Computed values

* CdSSeZn [R3m]: ωB97X calculated VBM–CBM gap 6.55 eV; vs lab value: Cd0.5Zn0.5S0.5Se0.5 (wurtzite, P63mc): band gap 2.45 eV (film, 300 K, optical transmission)
* O$_{8}$SnZn$_{6}$ [Fm$\bar{3}$m]: DFT-LDA calculated VBM–CBM gap 1.06 eV
* CdSe$_{3}$TeZn$_{3}$ [Pm]: r2SCAN meta-GGA calculated VBM–CBM gap 1.29 eV
* MgO$_{2}$V [C2/m]: DFT (PBEsol) (remark: doubtful: the gap is so narrow that the bands may be crossed or inverted) calculated VBM–CBM gap 0.02 eV